Computed values

BiPb2TaO6 (Pmm2) | PBE (remark: doubtful) | directional harmonic mean hole mass ⟨1/mh*⟩⁻¹ 1.387 m_0
hexagonal W₅MoN₆ (P6̄m2, No. 187), under an applied pressure of 5 GPa | PBE | volume 10.2 Å3/atom
cubic AgCuPtSn (F4̄3m, No. 216) | PBEsol | volume 16.0 Å3/atom
hexagonal Mg2Ni (P6222), at 15 GPa | PBE | volume 14.6 Å3/atom [measured: Mg2Ni (P6222) at ambient pressure: volume 17.25 Å³/atom (diffraction)]
GeSi3 (Cm), +1% uniaxial strain along [100], other dimensions held | LDA (remark: doubtful) | CBM effective mass 0.27 m_0
orthorhombic VSnS₄ (Cmmm, No. 65) | PBEsol | unit-cell parameter a 8.046 Å | length of lattice vector b 8.065 Å | unit-cell edge length c 3.735 Å | D_calc 4.082 g/cm3 | mean nearest-neighbour distance 2.378 Å | distance from sulfur to the closest atom in its first coordination shell 2.344 Å
trigonal TiSi₅C₆ (P3m1, No. 156) | PBE | static relative permittivity 13.4
tetragonal YTaO₄ (P4̄m2, No. 115) | RPBE (remark: doubtful) | CBM effective mass 0.72 m_0
tetragonal MgZnO₂ (P4̄m2, No. 115) | HSE06@PBE | theoretical minimum vertical band gap 3.599 eV [measured: MgZnO2 (alloy, P63mc): band gap 4.5 eV (film)]
triclinic KLi₄NbO₅ (P1̄, No. 2) | HSE06@PBE | theoretical minimum vertical band gap 6.070 eV
K2NiF6 (Fm-3m) | PBE | static relative permittivity 5.8
MgSiN2 (P3m1), on the lattice of MgGeN2 | MACE-MPA-0 (machine-learned potential) (remark: without LO-TO splitting) | highest optical phonon frequency at Γ 929 cm-1 [measured: unstrained MgSiN2 (wurtzite-derived orthorhombic, Pna21): highest zone-centre phonon 1026 cm⁻¹ (powder, Raman)]
rhombohedral BaTiO₃, +2% uniaxial deformation along [0001] | HSE06 | theoretical band gap 4.12 eV [measured: unstrained BaTiO3 (perovskite, P4mm): band gap 3.3 eV (approximate)]
rhombohedral SnSi₅N₈ (R3̄m, No. 166) | PET-OMat-S (machine-learned potential) | shear modulus (VRH average) 205.2 GPa | Hill-averaged Young's modulus 484.5 GPa | stiffness matrix element C11 560.1 GPa | stiffness matrix element C12 124.7 GPa | stiffness matrix element C13 83.95 GPa | stiffness matrix element C33 569.5 GPa
rhombohedral LuCoFeO₄ (R3m, No. 160) | PBE | volume 12.2 Å3/atom
trigonal Al₂InGa₃As₆ (P31m, No. 157), +0.8% (0001) biaxial strain | PBEsol | minimum optical phonon frequency ω_min at the Γ point (imaginary modes negative) 52.70 cm-1
trigonal Al₈Se₅S₃ (P3m1, No. 156) | PBE+D3(BJ) | volume 23.4 Å3/atom
CuAl3 (C2/m) | MACE-MPA-0 (machine-learned potential) | volume 15.1 Å3/atom
orthorhombic GeSi₃O₈ (Cmmm, No. 65) | PBEsol | first-shell Ge bond distance (max.) 1.898 Å
tetragonal Na₆CoO₄ (P4₂/nmc, No. 137) | PBE+U | net magnetization 0.27 μB per atom
rutile TiO2 (P42/mnm), +1% biaxial strain in the (001) plane | GFN1-xTB (tight binding) | theoretical minimum vertical band gap 1.517 eV [measured: unstrained TiO2 (rutile, P42/mnm): smallest direct gap 3.2 eV]
delta′-NbN | revTPSS | near-Fermi-level density of states (DOS, window half-width ≈ 0.2 eV) 0.203 states/eV per atom | average Fermi velocity 4.350 10⁵ m/s | total energy with respect to the NaCl-type structure -178.1 meV per atom
fcc La | CHGNet 0.3.0 (machine-learned potential) | structural energy difference ΔE relative to the hcp phase 0.00 meV per atom
ZrSiC2 (P3m1) | PET-OMat-S (machine-learned potential) | incompressibility 155 GPa
rhombohedral BiRuO₃ (R3c, No. 161), +2% (0001) biaxial strain | PBEsol | unit-cell parameter a 5.850 Å | unit-cell edge length c 12.16 Å | D_calc 9.898 g/cm3 | mean nearest-neighbour distance 2.120 Å | distance from bismuth to the closest atom in its first coordination shell 2.391 Å | first-shell Bi bond distance (max.) 2.449 Å
stumpflite (PtSb) | PBEsol | volume 20.6 Å3/atom [measured: volume 20.10 Å³/atom (diffraction)]
epsilon-TiH2 (I4/mmm) | RPBE | ρ × λ parallel to the c axis 13.96 10⁻¹⁶ Ω m²
trigonal InGa₅P₆ (P3m1, No. 156) | PBE0@PBE | theoretical minimum vertical band gap 2.358 eV
cubic perovskite YAlO₃ | PBEsol | theoretical minimum vertical band gap 3.369 eV
hexagonal WMoTe₄ (P6̄m2, No. 187), under an applied pressure of 3 GPa | r2SCAN+rVV10 | directional harmonic mean hole mass ⟨1/mh*⟩⁻¹ 1.202 m_0
rhombohedral Co₄GeSi₃ (R3, No. 146), -1.5% (0001) biaxial strain | PBEsol | E_strain 6.512 meV per atom | mean biaxial stress (tension positive) -6.472 GPa
HfMoN2 (P4/mmm) | PBEsol | volume 10.6 Å3/atom